Calculated properties

Q: What does LAK give for trigonal In$_2$BN$_3$ [P3m1, No. 156]?
A: The calculated E$_{gap}$ is 0.6 eV.

Task: estimate the PBEsol result for monoclinic Na$_3$Bi$_2$ [C2/c, No. 15] (uniaxial strain ε = -1.2% along [100]).
Answer: mean atomic volume 30 Å³ per atom

Task: estimate the PBEsol result for trigonal GaAl$_5$Sb$_6$ [P3m1, No. 156].
Answer: conduction-band effective mass 0.06 m_e

As measured, unstrained Ag3Sb (Pmm2) has a volume of 18.69 Å³/atom (diffraction).
Q: What does PBEsol give for hexagonal Ag$_3$Sb [P$\bar{6}$m2, No. 187] ((0001) biaxial strain, ε = -1%)?
A: The mean atomic volume is 19 Å³ per atom.

Task: estimate the PBEsol result for tetragonal Sr$_2$NbPbO$_6$ [P4/mmm, No. 123].
Answer: ΔE$_f$ -2.4 eV per atom

Experimentally, InNbO4 (P2/c) at ambient pressure has a volume of 11.96 Å³/atom (diffraction).
Q: What does MACE-MPA-0 (machine-learned potential) give for tetragonal InNbO$_4$ (indium orthoniobate) [P$\bar{4}$m2, No. 115] (under 2 GPa)?
A: The mean atomic volume is 11 Å³ per atom.

Q: What does PBE give for rhombohedral LiCuClBr [R3m, No. 160]?
A: The wavenumber of the lowest-lying optical phonon at the Brillouin zone centre (negative if imaginary) is 51.21 cm⁻¹.

Task: estimate the rev-vdW-DF2 result for monoclinic Y$_2$InN$_3$ [C2/m, No. 12] (remark: doubtful: it includes the strain energy of another functional's geometry).
Answer: energy difference ΔE with respect to the Immm ordered configuration -1.540 meV atom⁻¹

Q: What does PBEsol give for tetragonal ordered Mg$_{0.5}$Cd$_{0.5}$Te [P$\bar{4}$m2, No. 115] (at the lattice parameters of MgMnTe$_2$)?
A: The average distance from each atom to its closest neighbor is 2.736 angstrom and the mean bond length between the Cd site and its 4 nearest neighbours is 2.763 angstrom.

Task: estimate the r2SCAN result for monoclinic CsCuVF$_6$ [C2/c, No. 15].
Answer: highest spin magnetic moment among all atomic sites 1.780 μ_B

Q: What does PBE+D3(BJ) give for trigonal Cu$_3$Zn$_3$OS$_5$ [P3m1, No. 156] (under 1 GPa)?
A: The mean atomic volume is 17 Å³ per atom.

Q: What does PBE+D3(BJ) give for orthorhombic SnO (tin(II) oxide) [Pmn2$_1$, No. 31] (shear strain of +2.25% between the [001] and [100] directions)?
A: The E$_{strain}$ is 0.701 meV atom⁻¹ and the τ is 0.536 GPa.